{"formula": "orthorhombic HfZr7", "sg": "Immm, #71", "xc": "r2SCAN, at 300 K with vibrations", "volume at 300 K with vibrations by r2SCAN [Å³ per atom]": 23.24}
{"formula": "orthorhombic lithium gallium diselenide", "xc": "r2SCAN+rVV10", "formation energy [eV/atom]": -1.0}
{"formula": "ilmenite-type calcium metastannate", "xc": "HSE06+D3", "computed band gap [eV]": 5.0, "experiment": "band gap = 4.4 eV (powder, optical absorption)"}
{"formula": "tetragonal SrPd2As2", "sg": "I4/mmm, #139", "xc": "r²SCAN", "shear modulus [GPa]": 38, "Young's modulus [GPa]": 99}
{"formula": "Mn2FeAl3", "sg": "P4/mmm", "xc": "r2SCAN+DMFT at 600 K with a fixed double counting, paramagnetic, with an assumed rate for phonons", "resistivity at 600 K by DMFT [μΩ cm]": 125, "Seebeck coefficient at 600 K by DMFT [μV/K]": 1.7}
{"formula": "tetragonal Mg3TaIr4", "sg": "P4/mmm, #123", "case": "(112) surface plane", "xc": "r²SCAN", "work function [eV]": 4.5}
{"formula": "monoclinic Ta3Te4Se2", "sg": "C2/m, #12", "xc": "r2SCAN+rVV10", "mean linear thermal expansion at 300 K in the full quasi-harmonic approximation by r2SCAN [10⁻⁶/K]": 21.4, "share of the positive part of the expansion at 300 K that modes with a negative Grüneisen parameter cancel, by r2SCAN [%]": 0.00, "product of Young's modulus and the square of r2SCAN's mean linear expansion at 300 K with dispersion forces [J/(m³ K²)]": 17.7}
{"formula": "orthorhombic BaPd2Al", "sg": "Pmmn, #59", "xc": "r2SCAN+rVV10, from the Fermi surface", "mean plasma frequency [eV]": 4.12}
{"formula": "monoclinic Sc2Hf2N3", "sg": "C2/m, #12", "xc": "r2SCAN, Reuss's bound at 300 K", "Reuss bulk modulus at 300 K by r2SCAN [GPa]": 182.7}
{"formula": "cubic Bi3Al5O12", "sg": "Ia-3d, #230", "xc": "r2SCAN, Reuss's bound at 300 K", "Reuss bulk modulus at 300 K by r2SCAN [GPa]": 166.1}
{"formula": "orthorhombic Hf3NiO", "sg": "Cmcm, #63", "xc": "r²SCAN", "computed band gap [eV]": 0.0}
{"formula": "Ag3AsSe4", "sg": "Pmn21", "xc": "HSE06 with spin-orbit coupling", "excess of the least direct gap over the band gap by HSE06 with spin-orbit coupling [eV]": 0.02, "narrowing of HSE06's band gap by spin-orbit coupling [eV]": 0.00}
{"formula": "rhombohedral V8Sn", "sg": "R-3, #148", "case": "(10-10) surface plane", "xc": "GGA-PBEsol", "work function [eV]": 4.7}
{"formula": "orthorhombic YZn11Al", "sg": "Imm2, #44", "xc": "r²SCAN", "net magnetic moment [μB/atom]": 0.0}
{"formula": "Na2Ti3O7", "sg": "P21/m", "xc": "r2SCANh", "computed least direct gap [eV]": 4.54, "density [g/cm³]": 3.49, "energy above competing phases [meV/atom]": 7, "experiment": "optical gap = 3.7 eV (pristine, undoped, UV-vis diffuse reflectance), density = 3.425 g/cm³ (298 K)"}
{"formula": "tetragonal K5AuI4", "sg": "I4/mmm, #139", "case": "temperature: 300, bands: hse06, doping: 19", "xc": "Boltzmann transport at a constant relaxation time (r2SCAN's bands fitted to HSE06's, with spin-orbit coupling)", "Seebeck coefficient with 10¹⁹ electrons per cm³ at 300 K from the bands alone [μV/K]": -327, "conductivity mass with 10¹⁹ electrons per cm³ at 300 K [mₑ]": 0.65, "complexity factor with 10¹⁹ electrons per cm³ at 300 K": 2.7, "peak power factor with electrons at 300 K for 10 fs [μW/(cm K²)]": 7.9, "peak power factor with electrons at 300 K for 10 fs along the best axis [μW/(cm K²)]": 11.8, "ratio of the best axis's peak power factor with electrons at 300 K to the worst axis's at that doping": 1000}